SnHg4Ge3S4 in P3m1, #156, on the lattice of Hg4SnPb3S4; DFT-HSE06; calculated band gap Eg: 1.22 eV
Pb3SeTe2 in Immm, #71; DD-PBE0; calculated band gap Eg: 0.74 eV
Sc8Si5C in I-4, #82; DFT-HSE06; calculated band gap Eg: 0.00 eV
Al3As2N in Cmc21, #36; HSE12s; calculated band gap Eg: 2.25 eV
RbY2InS4 in P-6m2, -1% biaxial strain in the (11-20) plane; DFT-HSE06; calculated band gap Eg: 2.34 eV
TaPO5 in P4/nmm, #129; HSE12; calculated band gap Eg: 6.04 eV
InSnRbCl6 in P312, #149; evGW0@r2SCAN; calculated band gap Eg: 5.19 eV
PtSi4C4Sn in P3m1, #156, +1.5% biaxial strain in the (11-20) plane, other dimensions held; HSE12s+SOC; calculated band gap Eg: 0.00 eV
AgCu2 in P4/nmm, #129; PBEsol+SOC; calculated band gap Eg: 0.00 eV
ZrNa2K2S3Se in Cm, #8; DFT (LDA) (remark: doubtful: the cells may differ in a second way, such as a distortion that only some of them made, so their differences needn't come from the stated change); calculated band gap Eg: 2.88 eV
NiSi2 in Fm-3m, #225, +0.75% biaxial strain in the (110) plane; TPSS; calculated band gap Eg: 0.00 eV
PtSr2Se in P4/mmm, #123, on the lattice of Ba2PtSe; DFT-HSE06; calculated band gap Eg: 1.74 eV
Ga3AlAg4Zr4 in Imm2, #44; DFT-PBEsol (remark: doubtful: it relaxed to a cell whose proportions differ from the given one's by over 8%); calculated band gap Eg: 0.00 eV
ZnCd2MgTe4 in Amm2, #38; DFT-HSE06; calculated band gap Eg: 1.90 eV
IrAgS2 in R-3m, #166; LC-ωPBE; calculated band gap Eg: 6.86 eV
Au3O2 in R-3m, #166; AM05; calculated band gap Eg: 0.00 eV
Ta2SrS5O in Cm, #8, +1% uniaxial strain along [001]; r2SCAN+rVV10; calculated band gap Eg: 1.55 eV
MgCN2 in R-3m, #166, +2% biaxial strain in the (0001) plane, other dimensions held; DFT-HSE06; calculated band gap Eg: 5.17 eV
NaLiO2 in P-6m2; CAM-B3LYP; calculated band gap Eg: 7.20 eV
Lu2SrO4 in Fd-3m, #227; DFT-HSE06; calculated band gap Eg: 4.93 eV
GaS in R3m, #160, -1.5% biaxial strain in the (0001) plane; r2SCAN0; calculated band gap Eg: 3.34 eV [experiment: GaS (3-layer polytype, R3m): band gap = 2.53 eV (nanostructure, optical)]
RhNiMg4 in P2/m, #10; HISS; calculated band gap Eg: 0.00 eV
Ba2TlInBr5Cl in P1; evGW@r2SCAN; calculated band gap Eg: 5.92 eV
Y2GeC in R-3m, #166, on the lattice of Y2SnC; DFT-PBEsol; calculated band gap Eg: 0.00 eV